DFT results

r2SCAN meta-GGA gives a neutral Ga interstitial in Ga4PAs3 in R3m, rhombohedral (32 atoms per supercell) a calculated largest gap near EF of 0.590 eV and a calculated energy gap between occupied and unoccupied states of 0.000 eV. Experimentally, Ga4PAs3 (alloy, F-43m) has a band gap of 1.72 eV (film, photoluminescence).